DFT results

crystal, symmetry, theory, remark, result, experiment
Br₃ClNb₂O₂, "P1, no. 1", r²SCAN+D4, -, ΔEf -1.87 eV per atom, -
BNNb₂, "Cmcm, no. 63", DFT-r2SCAN, -, ΔEf -1.07 eV per atom, -
MoO₆RbTa, "Cc, no. 9", DFT-r2SCAN, -, ΔEf -2.59 eV per atom, -
BaGeMg, "P4/nmm, no. 129", DFT-r2SCAN, -, atomic volume 28.8 Å^3/atom, volume = 28.42 Å³/atom (diffraction)
O₁₉P₈, "Pm, no. 6", DFT-HSE06, -, calculated direct band gap 7.00 eV, -
LiNaP₂Zn₂, "P3̄m1, no. 164", r²SCAN+rVV10, -, net magnetization 0.00 μB per atom, -
GeP₄Sn, "Pnma, no. 62", r²SCANh, -, calculated Eg 1.67 eV, -
sodium bismuth sulfide, "Fd3̄m, no. 227", r²SCAN+rVV10, -, net magnetization 0.00 μB per atom, -
Li3SiB3O8, P2, DFT-r2SCAN, -, atomic volume 8.2 Å^3/atom, -
samarium orthoantimonate, "P2₁/c, no. 14", DFT-r2SCAN, without LO-TO splitting, top zone-centre optical mode 767 cm-1, -
AuKS, "Cmcm, no. 63", DFT-r2SCAN, -, net magnetization 0.00 μB per atom, -
LaLiMg₂, "P4/mmm, no. 123", DFT-PBEsol, -, crystallographic density Dx 3.26 g/cc; density of states at the Fermi level 1.03 per eV per atom, -